First-principles data

## Al3Ag (Pm-3m)
DFT-PBE results
lattice parameter a: 4.077 Å
D_calc: 4.625 g/cm3
mean nearest-neighbor separation: 2.883 Å
minimum atomic pair distance r_min: 2.883 Å

## Cd3Zn2S5 (#8)
DFT-PBE results
lattice parameter a: 13.40 Å
unit-cell parameter b: 4.031 Å
cell parameter along the c axis: 9.952 Å

## Mg2Zn3O5 (#160), fluorine at the oxygen position (FO) (site 4 of 5), 1 out of 15
DFT-PBE results
lattice parameter a: 3.291 Å
cell parameter along the c axis: 40.08 Å
average nearest-neighbor distance at the 4-coordinate dopant site: 2.217 Å
volume change per atom: 2.074 %

## Ti6BSi2 (#189)
DFT-PBE results
lattice parameter a: 6.788 Å
cell parameter along the c axis: 3.315 Å
expt.: a = 6.803, c = 3.337 Å (polycrystal, 295 K, X-ray diffraction)

## IrPt3Si4 (#6)
DFT (r2SCAN) results
lattice parameter a: 5.512 Å
unit-cell parameter b: 3.589 Å
cell parameter along the c axis: 5.986 Å
∠(a, c) of the conventional cell: 90.37 °

## Hf2VCN2 (#44)
DFT-PBEsol results
remark: not the ground state; doubtful
lattice parameter a: 3.119 Å
unit-cell parameter b: 4.433 Å
cell parameter along the c axis: 9.331 Å
D_calc: 11.53 g/cm3
mean nearest-neighbor separation: 2.157 Å
minimum atomic pair distance r_min: 2.075 Å

## Ir2ZnSi2 (#164), germanium at the silicon position (GeSi), 8.33% Ge doping
DFT-PBE results
lattice parameter a: 4.061 Å
cell parameter along the c axis: 5.328 Å
average nearest-neighbor distance at the 4-coordinate dopant site: 2.529 Å
volume change per atom: -0.095 %

## In2Ga3As5 (#8)
DFT-PBE results
lattice parameter a: 7.264 Å
unit-cell parameter b: 4.194 Å
cell parameter along the c axis: 17.32 Å

## ScNb2VB4 (Amm2), Mn substituting for V, 1 in 4
DFT-PBE results
lattice parameter a: 6.199 Å
unit-cell parameter b: 3.297 Å
cell parameter along the c axis: 8.725 Å
average nearest-neighbor distance at the 6-coordinate dopant site: 2.311 Å
volume change per atom: -0.548 %

## antiperovskite La3InC, sulfur at the carbon position (SC), 12.5% S doping
DFT-PBEsol results
lattice parameter a: 5.206 Å
average nearest-neighbor distance at the 6-coordinate dopant site: 2.755 Å
volume change per atom: 2.389 %

## SnSi2Ge3 (Pmn21), B substituting for Si (site 1 of 2), 1 in 8
DFT (r2SCAN) results
lattice parameter a: 3.946 Å
unit-cell parameter b: 12.11 Å
cell parameter along the c axis: 5.699 Å
average nearest-neighbor distance at the 4-coordinate dopant site: 2.142 Å
volume change per atom: -3.537 %

## hexagonal La2O3 (#164)
DFT-PBE results
lattice parameter a: 3.940 Å
cell parameter along the c axis: 6.188 Å
D_calc: 6.502 g/cm3
mean nearest-neighbor separation: 2.444 Å
minimum atomic pair distance r_min: 2.370 Å
expt.: a = 3.938, c = 6.128 Å (hexagonal A-type), density = 6.51 g/cm³ (hexagonal, X-ray)

## HfZrCrN3 (#156), molybdenum at the chromium position (MoCr), 1 out of 6
DFT-PBE results
lattice parameter a: 3.191 Å
cell parameter along the c axis: 7.460 Å
average nearest-neighbor distance at the 6-coordinate dopant site: 2.211 Å
volume change per atom: 0.974 %

## CdZnBr4 (#2)
PBE+D3(BJ) results
lattice parameter a: 3.861 Å
unit-cell parameter b: 6.632 Å
cell parameter along the c axis: 6.750 Å
D_calc: 5.079 g/cm3
mean nearest-neighbor separation: 2.667 Å
mean separation ⟨d⟩ between cadmium and its 6 closest neighbors: 2.777 Å

## Ta (Im-3m)
DFT-PBE results
lattice parameter a: 3.320 Å
D_calc: 16.42 g/cm3
mean nearest-neighbor separation: 2.875 Å
minimum atomic pair distance r_min: 2.875 Å
expt.: a = 3.303 Å (body-centered cubic, 293 K), density = 16.654 g/cm³ (given as specific gravity)

## TaVC (P-3m1)
DFT (r2SCAN) results
lattice parameter a: 3.022 Å
cell parameter along the c axis: 9.415 Å

## ScIn2Al2N5 (#160), cadmium at the aluminum position (CdAl) (site 1 of 2), 16.7% Cd doping
DFT-PBEsol results
lattice parameter a: 3.363 Å
cell parameter along the c axis: 41.44 Å
average nearest-neighbor distance at the 4-coordinate dopant site: 2.259 Å
volume change per atom: 2.610 %

## CaCl2, (111) slab, ca. 8 Å thick
DFT-PBEsol results
lattice parameter a: 4.684 Å
mean nearest-neighbor separation: 2.854 Å
separation of the outermost nuclei along the surface normal: 5.911 Å

## Al2Se3 (#9), iodine at the selenium position (ISe) (site 1 of 3), 1 out of 18
DFT-PBEsol results
lattice parameter a: 11.73 Å
unit-cell parameter b: 6.719 Å
cell parameter along the c axis: 7.403 Å
average nearest-neighbor distance at the 2-coordinate dopant site: 2.652 Å
volume change per atom: 1.988 %

## WMoN2 (#25)
DFT-PBE results
lattice parameter a: 2.869 Å
unit-cell parameter b: 2.875 Å
cell parameter along the c axis: 4.983 Å

## WGe2 (#139)
DFT-PBE results
lattice parameter a: 3.341 Å
cell parameter along the c axis: 8.288 Å
D_calc: 11.81 g/cm3
mean nearest-neighbor separation: 2.703 Å
minimum atomic pair distance r_min: 2.695 Å
expt.: a = 3.337, c = 8.276 Å (MoSi2 type, W-rich limit of homogeneity range, quenched from 77 kbar synthesis, X-ray powder diffraction), density = 12.1 g/cm³ (MoSi2 type, X-ray density, Ge-rich limit of homogeneity range, X-ray powder diffraction)

## Ga5AlN5P (#156), oxygen at the nitrogen position (ON) (site 1 of 5), 6.67% O doping
DFT-PBE results
lattice parameter a: 3.316 Å
cell parameter along the c axis: 16.46 Å
average nearest-neighbor distance at the 4-coordinate dopant site: 2.085 Å
volume change per atom: 1.296 %

## InBNSb (#156), -1.2% biaxial strain in the (0001) plane, indexed on the ordered cell
DFT-PBEsol results
lattice parameter a: 3.555 Å
cell parameter along the c axis: 6.139 Å

## half-Heusler MnPtSn, vanadium at the manganese position, 1 out of 8
DFT-PBEsol results
remark: doubtful
lattice parameter a: 6.116 Å
average nearest-neighbor distance at the 4-coordinate dopant site: 2.587 Å
volume change per atom: -0.210 %